compound & symmetry & method & mean atomic volume [Å^3/atom] & experimental value \\
\hline
lanthanum iron nitride (LaFeN$_2$) & I$\bar{4}$2d, no. 122 & r2SCAN+rVV10 & 14.1 & - \\
protactinium platinum phosphide (PaPtP) & P$\bar{6}$m2, no. 187 & DFT-PBE & 19.1 & - \\
Ti4CN3 & R-3m & DFT-r2SCAN & 9.6 & - \\
titanium molybdenum copper germanide (Ti$_5$MoCuGe) & Pmm2, no. 25 & DFT-PBEsol & 15.0 & - \\
KGeBrCl2 & Pnma & r2SCAN+rVV10 & 28.7 & - \\
manganese titanium sulfide (Mn$_2$TiS$_6$) & P$\bar{3}$m1, no. 164 & r2SCAN+rVV10 & 18.6 & - \\
Zr-Ru compound Zr$_5$Ru & P4/mmm, no. 123 & r2SCAN+rVV10 & 21.0 & - \\
rubidium cadmium antimonide (Rb$_4$CdSb$_2$) & R$\bar{3}$m, no. 166 & r2SCAN+rVV10 & 48.7 & - \\
K4Hf3Se14 & C2/c & r2SCAN+rVV10 & 28.9 & - \\
AlInO$_4$Si & P2$_1$/c, no. 14 & r2SCANh & 15.0 & - \\
thallous perrhenate (TlReO$_4$) & Pnma, no. 62 & DFT-r2SCAN & 18.2 & TlReO4 (P21/c): volume = 18.22 Å³/atom (diffraction) \\
double perovskite BiLaO$_6$Sr$_2$ & - & DFT-r2SCAN & 15.9 & - \\
Ti4As3 & I-43d & DFT-r2SCAN & 16.1 & - \\
NaZnP & Pnma & DFT-r2SCAN & 17.5 & - \\
strontium copper germanide (SrCuGe$_3$) & I4mm, no. 107 & DFT-r2SCAN & 19.9 & - \\
LiO$_4$PRb$_2$ & F$\bar{4}$3m, no. 216 & DFT-r2SCAN & 15.2 & LiO4PRb2 (Cmc21): volume = 15.45 Å³/atom (296 K, diffraction) \\
Cs2SrHgSb2 & Pmc21 & r2SCAN+rVV10 & 36.9 & - \\
strontium vanadium nitride (Sr$_2$VN$_3$) & C2/c, no. 15 & DFT-r2SCAN & 16.0 & - \\
sodium niobium nitride (NaNbN$_2$) & R$\bar{3}$m, no. 166 & DFT-r2SCAN & 12.0 & - \\
Bi$_2$I$_4$O$_{13}$ & P2$_1$2$_1$2$_1$, no. 19 & DFT-r2SCAN & 15.9 & volume = 15.62 Å³/atom (163 K, diffraction) \\
half-Heusler TiRuSb & F-43m & r2SCAN+rVV10 & 19.0 & - \\
beryllium hafnium fluoride (BeHfF$_6$) & R$\bar{3}$, no. 148 & rev-vdW-DF2 & 12.1 & - \\
barium lead oxide (BaPb$_2$O$_3$) & R$\bar{3}$m, no. 166 & DFT-r2SCAN & 23.9 & - \\
CuSScTe & P2$_1$/m, no. 11 & DFT-r2SCAN & 23.6 & - \\
strontium aluminum tungsten oxide (Sr$_4$Al$_6$WO$_{16}$) & I$\bar{4}$, no. 82 & DFT-r2SCAN & 15.8 & Sr4Al6WO16 (I-43m): volume = 15.48 Å³/atom (diffraction) \\
cobalt nickel beryllium silicide (CoNi$_2$Be$_2$Si$_2$) & R$\bar{3}$m, no. 166 & DFT-r2SCAN & 10.4 & - \\
Sr-Pt-In compound Sr$_2$Pt$_2$In & C2/c, no. 15 & DFT-r2SCAN & 25.2 & volume = 24.86 Å³/atom (diffraction) \\
aluminium oxide hydroxide (AlO(OH)) & R3m, no. 160 & r2SCAN+rVV10 & 7.8 & AlO(OH) (Pnma): volume = 7.38 Å³/atom (diffraction) \\
BF$_7$Pb$_2$ & P31m, no. 157 & DFT-r2SCAN & 15.1 & - \\
O$_8$S$_3$ & P1, no. 1 & r2SCAN+rVV10 & 14.3 & - \\
Nb3Te4 & P63/m & DFT-r2SCAN & 26.5 & volume = 25.69 Å³/atom (diffraction) \\
As$_2$Ba$_2$Cd$_2$Sb & C2/m, no. 12 & r2SCAN+rVV10 & 30.3 & - \\